DFT results

[vdW-DF-cx] Mo3TaS5Se3 (Pm, monoclinic): mean density of states in a window of roughly ±0.4 eV centred on EF = 0.234 states/eV per atom
[HSE] Mg3La3TlGa2 intermetallic (P-6, hexagonal): theoretical energy gap = 0.00 eV
[GGA-PBE] SnSiGeC (Imm2): mean density of states in a window of roughly ±0.4 eV centred on EF = 0.328 states/eV per atom, frequency of the highest optical mode at Γ in the computed cell = 784.1 cm-1
[GGA-PBE] manganese monoantimonide (P63/mmc, hexagonal), (11-20) face, 8.0-Å-thick slab: net spin moment = 1.63 Bohr magnetons per atom
[GGA-PBE] ZrHfCN (R3m, rhombohedral), neutral Hf_{Zr} center, 28-atom simulation cell: mean density of states in a window of roughly ±0.4 eV centred on EF = 0.238 states/eV per atom
[GGA-PBE] Si6SnGe5 (P31m): theoretical energy gap = 0.28 eV
[r²SCAN] TiZrCN (R3m), B substituting for C (next to 3 Ti and 3 Zr), 1 in 8: mean density of states in a window of roughly ±0.4 eV centred on EF = 0.316 states/eV per atom
[GGA-PBEsol] potassium iron arsenide KFe2As2 (I4/mmm, tetragonal): net spin moment = 0.28 Bohr magnetons per atom
[GGA-PBE] platinum indium arsenide Pt2InAs (Pmn21, orthorhombic), (100) face, 5.6-Å-thick slab: mean density of states in a window of roughly ±0.2 eV centred on EF = 0.514 states/eV per atom
[WC] α-LiGaO2 (R-3m), (11-20) surface, 4.4 Å film: EA = 3.44 eV
[revTPSS] 3R-tungsten(IV) sulfide (R3m, rhombohedral), nanosheet, 3L (remark: doubtful): E_vac − E_VBM = 5.25 eV; vs expt.: WS2 (R3m): ionisation energy = 5.74 eV (film, 1 layer)
[HSE] lead tin oxide PbSnO2 (P4mm, tetragonal), nanosheet, 1 ML: theoretical energy gap = 3.29 eV